cubic yttrium oxide by r2SCANh -> a-axis length 10.594 Å [expt.: a = 10.643 Å (298 K, diffraction)]